Simulation summary

ZrSi5N8 (I-4), (001)-plane biaxial strain: -1.5% by HSE06@PBE -> computed band gap 4.7 eV
intermetallic LaNiSn (Pnma) by DFT-PBE -> largest spin moment on one atom 0.000 μB
Hf5CO4 (R-3m) by MACE-MPA-0 (machine-learned potential) -> volume 12 Å³ per atom
willemite-II Si3N4 (I-43d) by DFT (LDA) -> computed band gap 3.9 eV; vs experimental value: Si3N4 (amorphous): band gap 5.0 eV (stoichiometric)
indium selenide InSe, ultrathin sheet by DFT-PBEsol -> electron affinity 4.3 eV
ordered AgIn0.5Al0.5O2 (P1) by DFT-PBE -> electron effective mass 0.36 electron masses
MnFeGe (P63/mmc), +1% biaxial strain in the (0001) plane by LAK -> density of states within about 0.2 eV of the Fermi level 0.931 states/eV per atom, spin polarisation near the Fermi level -67.28 %, largest spin moment on one atom 3.384 μB
CrGeTe3, ultrathin sheet by HSEsol -> magnetic moment 0.6 μB per atom
spinel HgCr2S4 by PET-OMat-S (machine-learned potential) -> formation energy -0.6 eV per atom
intermetallic Ti2Ta2Ru5Al (Amm2), +2% uniaxial strain parallel to [001] by DFT-r2SCAN -> longest distance from Ru to its first shell of neighbours 3.136 Å, mean transverse strain -0.568 %
Cd2SSe (R-3m) by DFT (LDA) (remark: doubtful) -> density of states within about 0.2 eV of the Fermi level 0.153 states/eV per atom
ordered W0.5Mo0.5S1.5Se0.5 (P3m1) by DFT (LDA) -> computed smallest direct gap 1.694 eV
SnZnO2 (P4mm) by DFT-r2SCAN (remark: doubtful) -> hole mass (harmonic mean over directions) 1.094 m_e
Si4C3Ge (P3m1), at 4.5 GPa by rev-vdW-DF2 -> density of states within about 0.2 eV of the Fermi level 0.220 states/eV per atom
wurtzite ZnSe (P63mc), (0001)-plane biaxial strain: -2% by Stillinger-Weber (force field) -> energy relative to the unstrained cell 6.404 meV/atom, mean in-plane stress, positive in tension -2.340 GPa
intermetallic V3Fe3Sn2 (P-6m2) by PET-OMat-S (machine-learned potential) -> volume 15 Å³ per atom
ordered W0.5Mo0.5S2 (P-6m2) by TPSS -> computed band gap 0.8 eV; vs experimental value: W0.5Mo0.5S2 (alloy, P63/mmc): band gap 1.4 eV (photoluminescence at ambient conditions)
Ba2ZnGeO5 (Pmm2) by DFT-PBE -> density of states within about 0.2 eV of the Fermi level 0.104 states/eV per atom
SbGaS2Te (Imm2), at 2 GPa by r2SCAN+D3(BJ) (remark: doubtful: the gap is so narrow that the bands may be crossed or inverted) -> computed band gap 0.0 eV
cesium aluminum oxide CsAlO2 (Fd-3m) by MACE-MPA-0 (machine-learned potential) -> formation energy -2.7 eV per atom
intermetallic TaCo2Al (P4/mmm) by MACE-MPA-0 (machine-learned potential) (remark: without LO-TO splitting) -> highest zone-center phonon 311 cm⁻¹
cubic SrSnO3 (Pm-3m) by DFT-PBEsol -> computed band gap 1.4 eV; vs experimental value: SrSnO3 (Pnma): band gap 3.9 eV (powder, 295 K, UV-Vis-NIR reflectance)
indium gallium nitride In5GaN6 (P3m1) by DFT-PBEsol -> formation energy -0.1 eV per atom
ordered Hf0.25Ti0.75Si (Pmmm), (010)-plane biaxial strain: +1% by DFT-PBEsol -> lattice constant a 3.697 Å, lattice constant b 4.207 Å, lattice constant c 7.684 Å, density 6.035 g/cm³, mean distance to the nearest neighbour 2.647 Å, shortest distance from Hf to its first shell of neighbours 2.713 Å
ordered Hf0.5Zr0.5O2 (P-4m2) by DFT-HSE06 -> computed band gap 5.9 eV
Mn2SeSO8 (Amm2), AFM, alternating (100) planes by PBE0 -> computed smallest direct gap 5.242 eV, largest spin moment on one atom 4.600 μB
Al2PAs (P3m1) by PET-OMAD-S (machine-learned potential) -> elastic constant C44 31.26 GPa, Poisson's ratio (Hill average) 0.282, Vickers hardness (empirical estimate) 5.705 GPa, longitudinal speed of sound in a polycrystal 6.372 km/s, transverse speed of sound in a polycrystal 3.510 km/s, elastic Debye temperature 417.9 K
platinum selenide PtSe2, ultrathin sheet by DFT-PBEsol -> electron affinity 4.4 eV
ordered TiNCl0.75Br0.25, ultrathin sheet by DFT-PBEsol -> lattice constant a 6.515 Å, lattice constant b 7.839 Å, mean distance to the nearest neighbour 2.147 Å, height between the outermost atoms 5.323 Å
nickel tin carbide NiSnC (F-43m) by MACE-MPA-0 (machine-learned potential) (remark: without LO-TO splitting) -> highest zone-center phonon 249 cm⁻¹
ordered In0.5Al0.5P (P3m1) by DFT-PBEsol -> electron effective mass 0.35 electron masses
Ga3N2Sb (P63mc) by SCAN -> density of states within about 0.4 eV of the Fermi level 0.185 states/eV per atom